PBEsol gives Cs2CaCdBr6 in Fm-3m (remark: doubtful) a harmonic average of the effective mass of holes over crystal directions of 1.179 m_0.

r2SCAN-L predicts that monoclinic Ag2AlYSr2Se6 in Cm has a calculated E_g^dir of 0.932 eV.

optB88-vdW gives cubic AlCuPdRh in F-43m (remark: without LO-TO splitting) a highest phonon wavenumber at q = 0 (without LO–TO splitting) of 265 1/cm.

PBEsol gives Ba3Bi2O8 in R-3m an elastic constant C13 of 59.07 GPa, an elastic constant C33 of 174.2 GPa, an elastic constant C44 of 3.85 GPa and a Voigt-Reuss-Hill Poisson ratio ν_VRH of 0.408.

PBEsol gives InGaAlBAs4 in I-4 a cell length a of 5.555 Å, a unit-cell edge length c of 11.01 Å, a density of 5.101 g/cm³, a mean NN distance of 2.262 Å and an average distance between each As atom and its closest neighbour of 2.113 Å.

r2SCAN predicts that alpha-SnWO4 (+0.5% biaxial strain in the (001) plane) (remark: without LO-TO splitting) has a highest phonon wavenumber at q = 0 (without LO–TO splitting) of 973 1/cm. As measured, unstrained SnWO4 (Pnna) has a highest zone-centre phonon of 778 cm⁻¹ (powder, micro-Raman spectroscopy).

HSE06 gives rhombohedral TiAl2MgO6 in R3 (-1.2% uniaxial strain along [0001]) a cell length a of 4.921 Å, a unit-cell edge length c of 13.09 Å, a density of 4.031 g/cm³, a mean NN distance of 1.882 Å, a d_min(Ti–first shell) of 1.895 Å and a longest Ti bond length in the first coordination shell of 2.026 Å.

PBEsol predicts that rhombohedral KTaF6 (potassium hexafluorotantalate) in R-3m has a bulk modulus B_0 of 15 GPa.

optB88-vdW gives monoclinic InSc2Ag3Se6 in C2/m an atomic volume of 27.7 A^3/atom.

MACE-MPA-0 (machine-learned potential) gives Ba2ScAuO6 in Fm-3m an E_f of -2.18 eV per atom.

HISS predicts that orthorhombic ordered InAs0.4Sb0.6 in Imm2 (-3% biaxial strain in the (001) plane) has a calculated E_g^dir of 0.473 eV, an E_strain of 14.91 meV per atom and a ⟨σ_∥⟩ (tension positive) of -2.608 GPa. When unstrained InAs0.4Sb0.6 (alloy, F-43m) is measured, the optical gap is 0.1 eV (298 K, approximate composition of gap minimum; may be raised by Moss-Burstein shift, optical absorption).

HSE06 gives orthorhombic ordered Zn0.5Cd0.5S0.25Se0.25Te0.5 in Fmm2 an atomic volume of 28.0 A^3/atom.

r2SCAN+rVV10 gives monoclinic MnMg2I6 in C2/m (on the lattice of Mg2CaI6) a lowest optical phonon frequency at Γ (imaginary shown as negative) of 42.05 1/cm.

WC gives tetragonal Al2In2Sc3Zr in I4mm (remark: doubtful: it includes the strain energy of another functional's geometry) a formation energy referenced to the P4/mmm phases of Zr2InAl and Sc2InAl of 9.797 meV per atom.

r2SCAN predicts that Li3ClI2 in Imm2 (+1.5% biaxial strain in the (001) plane, other dimensions held) has an E_strain of 1.556 meV per atom and a ⟨σ_∥⟩ (tension positive) of 0.568 GPa.

HSE06 predicts that SnIn2Se4 in R-3m (remark: doubtful: it includes the strain energy of another functional's geometry) has an E_f of -0.53 eV per atom.